AlVO3 [R-3] by DFT (r2SCAN) -> V/N 9.2 Å3/atom
NaOsO3 [R-3c] by a study of an altermagnet's splitting in HSE06 (with r2SCAN's k-mesh correction) -> average altermagnetic spin splitting (HSE06) 0.054 eV
Mn3Fe2Cl12 [R-3] by r2SCAN+rVV10 -> V/N 21.1 Å3/atom
NaCoF3 [Cmcm] by r2SCAN+U -> V/N 11.4 Å3/atom [experiment: NaCoF3 (Pnma): volume = 11.83 Å³/atom (293 K, diffraction)]